Simulation summary

DFT (r2SCAN) run on CaGe3Pd5 (Cmcm) finished: net magnetization = 0.00 μB/atom
DFT (r2SCAN) run on BFe2Mn (Pnma) finished: heat of formation = -0.18 eV/atom
DFT (r2SCAN) run on CsO5RuSi (P4/nmm) finished: net magnetization = 0.00 μB/atom
hybrid DFT (HSE06) run on PdBr2 (C2/m) finished: computed E_g^dir = 2.26 eV
hybrid DFT (HSE06) run on I10ThTl6 (P-1) finished: computed electronic band gap = 3.06 eV
r2SCAN+rVV10 run on C2MgO6Pb (R-3) finished: heat of formation = -1.90 eV/atom
DFT (r2SCAN) run on F11Nb2Tl2 (I4/mmm) finished: volume = 18.7 Å3/atom
r2SCAN with spin-orbit coupling, self-consistent run on AcMnSi (P4/nmm) finished: magnetic anisotropy energy density K calculated self-consistently with r²SCAN = 5.64 MJ/m³, self-consistent r2SCAN magnetic anisotropy energy per magnetic atom = 2.596 meV
r2SCAN+rVV10 run on Cl3Cu2HO (P-1) finished: largest local moment = 0.60 μB, saturation magnetization = 0.00 T, FM stabilisation energy against the most favourable competing order = -9 meV per magnetic atom
r2SCAN+U fit to orders run on CoMnO2 (Pna2_1), transition: Curie finished: Curie-Weiss temperature from energy mapping = -692 K
r2SCAN+U run on CsFeMo2O8 (C2/m) finished: volume = 18.9 Å3/atom
hybrid DFT (HSE06) run on Tl3VO4 (Ama2) finished: computed electronic band gap = 3.19 eV
DFT-PBE run on F6HfRb2 (P-3m1) finished: volume = 18.6 Å3/atom; vs observed: volume = 17.43 Å³/atom (diffraction)
DFT-PBE run on Np2AsTe (P4/mmm) finished: volume = 27.8 Å3/atom
DFT-PBE run on MgS4SnSr (I-4) finished: volume = 26.5 Å3/atom
a learned potential run on cubic Si2Sr finished: ΔE from this crystal to the lowest-energy alternative found by structure search (both optimized with a machine-learned interatomic potential) = 1 meV atom⁻¹